Simulation summary

HSE gives HfNb$_3$ in #225 (remark: doubtful: it includes the strain energy of another functional's geometry) a formation energy of 0.12 eV per atom. PET-OMat-S (machine-learned potential) predicts that ordered Mg$_{0.2}$Zn$_{0.8}$S$_{0.6}$Se$_{0.4}$ in #160 (uniaxial ε_[1$\bar{1}$00] = +3.6%, ε$_⊥$ = 0) has an energy relative to the unstrained cell of 8.503 meV/atom and a uniaxial stress, positive in tension of 3.325 GPa. WC predicts that FeGa2Si in P63/mmc (-3.6% biaxial strain in the (0001) plane) has a volume of 12.9 Å³ per atom. N12-SX predicts that Ti2WSi6 in C222 has a calculated band gap of 0.00 eV. Experiment gives HfO2 (monoclinic, P21/c) a smallest direct gap of 5.61 eV (powder, 300 K, diffuse reflectance). HSE predicts that anatase HfO$_2$ in #141 has a calculated smallest direct gap of 6.345 eV. r²SCAN gives LiYSe$_2$ in #156 a hole mass (harmonic mean over directions) of 0.502 m_e. DFT-LDA predicts that ordered In$_{1.5}$Ga$_{0.5}$S$_{1.5}$Se$_{1.5}$ in #146 ((0001)-plane biaxial strain: -2%) has a volume of 21.8 Å³ per atom. r²SCAN gives Pb$_3$Sn$_3$Se$_2$Te$_4$ in #12 ((010)-plane biaxial strain: +3%) a volume of 33.4 Å³ per atom.